Crystal  Space group  System  measured  Theory  Remark  Result
15R-ZnS  R3m  -  volume = 19.85 Å³/atom (15-layer polytype, diffraction)  DFT-r2SCAN  -  volume 19.6 Å³ per atom
CrNbAs2Cl2  P2/m, monoclinic  -  -  DFT (LDA)  -  magnetic moment 0.00 μB per atom
Cu2InScO4  P-3m1, trigonal  -  -  DFT-PBEsol  -  formation energy -1.78 eV per atom
Ti2SiGe  Pmmm, orthorhombic  -  -  DFT-PBEsol  -  lattice constant a 3.627 Å; lattice constant b 3.767 Å; lattice constant c 4.348 Å; density 5.491 g/cm³; mean distance to the nearest neighbour 2.615 Å; shortest distance from Ti to its first shell of neighbours 2.615 Å
Ba3Mg2Bi3  P-4m2, tetragonal  at 3 GPa  -  DFT-PBE  -  volume 35.4 Å³ per atom
Mg2PbSbBr3  P4/mmm, tetragonal  -  -  DFT-PBE  -  volume 31.3 Å³ per atom
chromium niobate (CrNbO4)  Cmmm, orthorhombic  on the lattice of TiNbO4  -  DFT (LDA)  -  density of states within about 0.2 eV of the Fermi level 0.268 states/eV per atom; spin polarisation near the Fermi level 77.14 %; largest spin moment on one atom 2.676 μB
BaAl2SnO6  P4/mmm  -  -  DFT-PBE  -  volume 11.1 Å³ per atom
CdMgGa4O8  F-43m, cubic  -  -  DFT-PBEsol  -  lattice constant a 8.511 Å; density 5.857 g/cm³; mean distance to the nearest neighbour 2.009 Å; shortest distance from O to its first shell of neighbours 1.993 Å; longest distance from O to its first shell of neighbours 2.104 Å
AlB7As8  Pmm2  -  -  rev-vdW-DF2  -  calculated smallest direct gap 0.502 eV
alpha-cristobalite silica  -  -  volume = 14.27 Å³/atom (296 K, diffraction)  BKS (force field)  -  volume 13.2 Å³ per atom
W2Se3Te  Imm2, orthorhombic  Imm2 order with 36% unlike pairs  -  rVV10  doubtful  hole mass (harmonic mean over directions) 0.626 m_e
Bi2FeAlO6  P4/mmm, tetragonal  at 6 GPa  -  DFT-HSE06  doubtful  largest spin moment on one atom 0.847 μB
WMo  Cmmm, orthorhombic  +1.5% uniaxial strain along [001]  -  EAM (force field)  -  volume 15.9 Å³ per atom
titanium carbide (TiC)  P63/mmc, hexagonal  -  TiC (Fm-3m): bulk modulus = 254 GPa  MACE-MPA-0 (machine-learned potential)  -  bulk modulus 177 GPa
PbMgFeH6  F-43m, cubic  at 4 GPa  -  DFT-PBEsol  -  lattice constant a 6.769 Å; density 6.283 g/cm³; mean distance to the nearest neighbour 1.767 Å; shortest distance from H to its first shell of neighbours 1.587 Å; longest distance from H to its first shell of neighbours 1.587 Å; change in volume -5.350 %